Simulation summary

U3O8 in P-62m, started as Amm2 by OFR2 -> maximum atom-resolved spin moment 0.717 μ_B
monoclinic C₈H₅NiS₅ in P2₁, No. 4, at 1.5 gigapascals by HSE06+D3(BJ) -> maximum atom-resolved spin moment 0.510 μ_B
cubic Cs₂InCrI₆ in Fm-3m, No. 225 by MVS (remark: not the ground state) -> maximum atom-resolved spin moment 3.385 μ_B
triclinic C₁₄H₈Fe₂N₆O₄S₄ in P-1, No. 2 by r²SCAN+D3(BJ) -> maximum atom-resolved spin moment 2.015 μ_B
rhombohedral RbCrSe₂ in R-3m, No. 166, up-up-down-down magnetic structure by TASK -> maximum atom-resolved spin moment 3.110 μ_B
trigonal Ba₂CoZnO₂S₂ in P3m1, No. 156 by B3PW91 -> maximum atom-resolved spin moment 2.571 μ_B, median photon energy of the optical transitions 9.515 eV
monoclinic Ag₃RuF₇ in Cm, No. 8 by HSE06 -> maximum atom-resolved spin moment 1.367 μ_B
cubic LuNiSb in F-43m, No. 216, same cell size and shape as ScNiSb by WC -> maximum atom-resolved spin moment 0.000 μ_B
FeCuAs2O6 in R3 by PBEsol -> maximum atom-resolved spin moment 2.163 μ_B
tetragonal CrTaF₆ in I4/mmm, No. 139 by HSE06 -> maximum atom-resolved spin moment 3.737 μ_B
orthorhombic Pb₂FeTaO₆ in Pmm2, No. 25, +1% uniaxial deformation along [001] by mBEEF (remark: not the ground state) -> maximum atom-resolved spin moment 4.132 μ_B [experiment: unstrained Pb2FeTaO6 (alloy, R3m): ordered moment 3.08 μB (for Fe, 10 K, neutron powder diffraction)]
monoclinic C₁₈H₁₉Br₂FeN₆O₃S₂ in Cc, No. 9 by RS-DDH -> maximum atom-resolved spin moment 4.025 μ_B
monoclinic Na₂AuCoO₄ in Pm, No. 6 by r2SCAN -> maximum atom-resolved spin moment 1.600 μ_B
RbUO3 in Pm-3m by HSE06 -> maximum atom-resolved spin moment 0.879 μ_B [experiment: ordered moment 0.2 μB (for U, roughly, at a low temperature, by neutron diffraction, on a powder)]
monoclinic MoTlOCl₄ in C2, No. 5 by LDA -> maximum atom-resolved spin moment 0.334 μ_B
trigonal BaFeRhO₆ in P312, No. 149, at 1.5 gigapascals by r²SCAN-L (remark: doubtful) -> maximum atom-resolved spin moment 2.040 μ_B